wurtzite BeO (space group P63mc) was studied in GGA-PBE, where its formation energy per atom equals -2.7 eV per atom. When BeO (P63mc) is measured, the formation enthalpy is -609.4 kJ/mol (298 K, Kubaschewski thermochemical tables).
orthorhombic tin(II) selenide (space group No. 62) (+2.4% shear strain between [001] and [100]) was studied in rVV10 (remark: without LO-TO splitting), where its highest optical phonon frequency at Γ equals 173 cm⁻¹.
CeNiSi2 (space group Cmcm) was studied in GGA-PBE, where its volume equals 17 Å^3/atom.
Within GGA-PBEsol, ordered Zr$_{0.5}$Ti$_{0.5}$O$_2$ (space group No. 7) is found to have a formation energy per atom of -3.3 eV per atom. In experiments on ZrTiO4 (alloy, Pbcn), the formation enthalpy is -2024 kJ/mol (298.15 K, oxide-melt solution calorimetry).
Within DFT-LDA, a 2D slab of TiVS$_4$ is found to have a total magnetic moment per atom of 0.1 μB per atom.
Cu$_3$AsP$_2$Cl$_2$ (space group No. 42) (at 3 GPa) was studied in PBE+U, where its theoretical band gap equals 0.0 eV.
ordered MoGe$_{0.5}$Si$_{1.5}$ (space group No. 39) was studied in GGA-PBE, where its volume equals 14 Å^3/atom.
WTaC$_2$ (space group No. 166) was studied in GGA-PBEsol, where its formation energy per atom equals -0.3 eV per atom.
Within DFT-LDA, antimony tritelluride (space group No. 166) is found to have a lowest zone-centre optic mode frequency (negative when imaginary) of 52.33 cm⁻¹.
Within MACE-MPA-0 (machine-learned potential), ordered Ba$_{0.5}$Ca$_{0.5}$HfO$_3$ (space group No. 6) (remark: doubtful) is found to have a G$_{VRH}$ of 54.31 GPa, a Young's modulus (Voigt–Reuss–Hill average) of 144.5 GPa, an isotropic Poisson ratio (VRH) of 0.330, a longitudinal sound speed in the polycrystalline material of 5.453 km s⁻¹, a speed of sound (shear waves, polycrystal) of 2.745 km s⁻¹ and a Debye temperature from elastic constants of 375.6 K.
Within GGA-PBE, Ca$_2$Mn$_5$Co$_{12}$ (space group No. 166) is found to have an a of 8.298 Å and a cell parameter along the c axis of 12.14 Å.
Within TASK, Re$_2$Se$_4$Cl$_5$ (space group No. 1) (remark: doubtful) is found to have a hole conductivity effective mass (directional harmonic mean) of 4.414 m_0.
Within PBE0@PBE, PTaF8 (space group Cmmm) (on the lattice of AsTaF8) is found to have a theoretical E$_g$^dir of 4.847 eV.
Within DFT-LDA, CsPbBr$_2$Cl (space group No. 123) (-1% biaxial strain in the (110) plane) is found to have a lowest zone-centre optic mode frequency (negative when imaginary) of -54.60 cm⁻¹.
A 2D slab of ordered Cd$_{0.5}$Zn$_{0.5}$F$_2$ (+3.6% uniaxial strain along a shortest lattice vector) was studied in PBE+SOC, where its electron effective mass m* equals 0.55 m_0.
ordered InGa$_{0.5}$Al$_{0.5}$O$_3$ (space group No. 187) (-1.5% biaxial strain in the (0001) plane) was studied in HSE06@PBE, where its theoretical band gap equals 3.6 eV.
Within PET-OMat-S (machine-learned potential), ordered NiHf$_{0.5}$Ti$_{0.5}$O$_3$ (space group No. 146) (-1.6% biaxial strain in the (0001) plane) is found to have a volume of 11 Å^3/atom.
ScInAlN$_3$ (space group No. 99) was studied in PET-OMat-S (machine-learned potential), where its formation energy per atom equals -0.8 eV per atom.
WCo2 (space group P-3m1) (on the lattice of WMo2) was studied in GGA-PBE, where its total magnetic moment per atom equals 0.9 μB per atom.
Within DFT-LDA, a 2D slab of ordered Hf$_{0.8}$Zr$_{0.2}$Se$_2$ is found to have a theoretical E$_g$^dir of 0.298 eV.
Within revPBE, VWO$_5$ (space group No. 107) (remark: doubtful: it includes the strain energy of another functional's geometry) is found to have a formation energy per atom of -1.9 eV per atom.
Ta$_3$Al$_3$C$_5$ (space group No. 194) was studied in GGA-PBEsol, where its formation energy per atom equals -0.3 eV per atom.
lanthanum orthotantalate (space group No. 65) was studied in r²SCAN, where its formation energy per atom equals -3.3 eV per atom.
GeSSe (space group P3m1) was studied in PBE+D3(BJ), where its ρ$_{calc}$ equals 4.892 g/cm3, its mean NN distance equals 2.480 Å, its a equals 3.508 Å, its cell parameter along the c axis equals 5.850 Å and its average nearest-neighbor distance at the 6-coordinate Ge site equals 2.494 Å. When GeSSe (β) is measured, the density is 3.6 g/cm³ (phase obtained by shock compression).
Within HSE06@PBE, In2Al2BAs5 (space group Cm) (-3% biaxial strain in the (001) plane, other dimensions held) is found to have a theoretical band gap of 1.1 eV.
Within PET-OMat-S (machine-learned potential), ordered CdS$_{0.5}$Se$_{0.5}$ (space group No. 166) is found to have a formation energy per atom of -0.5 eV per atom.
SbTaS$_4$ (space group No. 156) was studied in PBE+D3(BJ), where its volume equals 21 Å^3/atom.
Cd$_3$Br$_4$Cl$_2$ (space group No. 2) was studied in rev-vdW-DF2, where its volume equals 28 Å^3/atom.
ordered Cd$_{0.25}$Zn$_{0.75}$S (space group No. 156) (+1% biaxial strain in the (0001) plane) was studied in GGA-PBEsol, where its hole conductivity effective mass (directional harmonic mean) equals 0.458 m_0, its E$_{strain}$ equals 1.512 meV atom⁻¹ and its average in-plane normal stress (+ tensile, − compressive) equals 1.303 GPa.
MgGeO$_2$ (space group No. 38) (at 5 GPa) was studied in GGA-PBEsol, where its a equals 2.967 Å, its b-axis lattice constant equals 3.063 Å, its cell parameter along the c axis equals 9.650 Å, its ρ$_{calc}$ equals 4.883 g/cm3, its mean NN distance equals 1.972 Å and its minimum distance from Ge to its nearest neighbors equals 1.938 Å.
indium monobismuthide (space group No. 59) (-2% biaxial strain in the (001) plane) was studied in GGA-PBEsol, where its a equals 5.438 Å, its b-axis lattice constant equals 6.077 Å, its cell parameter along the c axis equals 3.451 Å, its ρ$_{calc}$ equals 9.430 g/cm3, its mean NN distance equals 3.039 Å and its minimum distance from In to its nearest neighbors equals 3.039 Å.
W$_2$TaReS$_8$ (space group No. 187) (-1% uniaxial strain along [11-20]) was studied in r2SCAN+D3(BJ), where its volume equals 18 Å^3/atom.